Simulation summary

Task: estimate the B1WC result for cubic BeO$_2$ (beryllium peroxide) [Pa-3].
Answer: calculated band gap 6.10 eV

Task: estimate the GW (G₀W₀@PBE) result for Sr3SnO4 [Amm2].
Answer: calculated band gap 3.11 eV

Task: estimate the LDA result for cubic sodium tungstate.
Answer: calculated band gap 5.07 eV

Q: What does PBE0 give for orthorhombic TeO$_2$ (tellurium dioxide) [Fdd2] ((001)-plane biaxial strain: +2%)?
A: The calculated band gap is 4.91 eV.
As measured, unstrained TeO2 (α, P41212) has an optical gap of 3.75 eV.

Q: What does LC-ωPBE give for rhombohedral Ba$_2$SSe [R3m]?
A: The calculated band gap is 7.74 eV.

Task: estimate the HSE06 result for PbMg2ZnSe4 [Pm] (on the lattice of PbCd2ZnSe4).
Answer: calculated band gap 1.55 eV

Task: estimate the WC result for monoclinic PbSiSnSr$_2$ [Pm] ((010)-plane biaxial strain: -1.2%).
Answer: calculated band gap 0.00 eV

Task: estimate the HSE06 result for triclinic HgO$_8$W$_2$Zn$_3$ [P1] (uniaxial strain ∥ [001]: -1.2%).
Answer: calculated band gap 1.93 eV

Task: estimate the r2SCAN+rVV10 result for monoclinic Cd$_2$HfO$_4$ [C2/m] (+2.25% biaxial strain in (001), no Poisson relaxation).
Answer: calculated band gap 2.11 eV

Task: estimate the MS-B86bl result for monoclinic AgCuSc$_2$Se$_4$ [Cm] (1.5 GPa).
Answer: calculated band gap 1.09 eV

Q: What does r2SCANh give for rhombohedral CuLaSeTe [R-3m]?
A: The calculated band gap is 1.50 eV.

Q: What does rSCAN give for orthorhombic CGe$_7$ [Pmm2]?
A: The calculated band gap is 0.00 eV.

Q: What does HISS give for cubic Rh$_7$V [Fm-3m]?
A: The calculated band gap is 0.00 eV.

Task: estimate the WC result for tetragonal AgCu [P4/nmm].
Answer: calculated band gap 0.00 eV

Task: estimate the vdW-DF-cx result for rhombohedral In$_2$Te [R-3m] (8 GPa).
Answer: calculated band gap 0.00 eV

Task: estimate the r2SCAN+D3(BJ) result for NaSr2InI2Br4 [P1] (at 2 GPa).
Answer: calculated band gap 3.31 eV

Q: What does r²SCAN give for tetragonal Li$_3$SbTe$_4$ [I-42m]?
A: The calculated band gap is 1.04 eV.

Q: What does HSE06 give for tetragonal GaN$_8$Sc$_7$ [I4/mmm]?
A: The calculated band gap is 1.16 eV.

Task: estimate the HSE06 result for tetragonal GeRh$_2$SiSr$_2$ [P4mm].
Answer: calculated band gap 0.00 eV

Q: What does r²SCAN give for hexagonal InGaO3 [P63/mmc] (+0.75% shear strain between [0001] and [11-20])?
A: The calculated band gap is 2.22 eV.
Measurements on unstrained InGaO3 (β-Ga2O3 type, C2/m) find a band gap of 3.3 eV (approximate).

Q: What does HSE12s give for orthorhombic Ge$_5$Ni$_2$SiSr$_2$ [Amm2]?
A: The calculated band gap is 0.00 eV.

Q: What does DD-RSH-CAM give for Ga2AlN3 [P3m1] (+3% uniaxial strain along [0001], other dimensions held)?
A: The calculated band gap is 3.75 eV.
In experiments on Ga2AlN3 (alloy, P63mc), the band gap is 4.09 eV (film, photoluminescence peak).

Task: estimate the GW (G₀W₀@r2SCAN) result for orthorhombic Al$_2$NP [Pmn2$_1$].
Answer: calculated band gap 1.50 eV

Q: What does PBEsol+D3 give for tetragonal CuHg$_2$InSe$_4$ [I-4] ((001)-plane biaxial strain: +1%)?
A: The calculated band gap is 0.00 eV.

Q: What does GW (G₀W₀@HSE06) give for orthorhombic AgBaS$_2$ScTe [Cmcm]?
A: The calculated band gap is 1.59 eV.

Q: What does HSE06 give for rhombohedral Hf$_3$N$_4$ (hafnium(IV) nitride) [R-3m]?
A: The calculated band gap is 2.02 eV.
In experiments on Hf3N4 (I-43d), the band gap is 1.8 eV (at an unstated temperature, by x-ray absorption and emission).

Task: estimate the HSE06+D3(BJ) result for Th3Te3H3IBr2 [Cm] (on the lattice of Th3Se3H3IBr2).
Answer: calculated band gap 2.35 eV

Task: estimate the HSE06 result for orthorhombic Ca$_2$SrZn$_2$ [Cmmm].
Answer: calculated band gap 0.00 eV

Q: What does HSE06+D3 give for I₆LuSb [C2, #5]?
A: The calculated band gap is 3.18 eV.

Q: What does r2SCAN+SOC give for XA-type CoFe$_2$Si?
A: The calculated band gap is 0.00 eV.

Q: What does DD-r2SCANH give for Sr2ZnCdO2Se2 [Cm]?
A: The calculated band gap is 3.50 eV.

Task: estimate the HSE06 result for tetragonal Cd$_2$Se$_4$Sn [I-42m].
Answer: calculated band gap 1.97 eV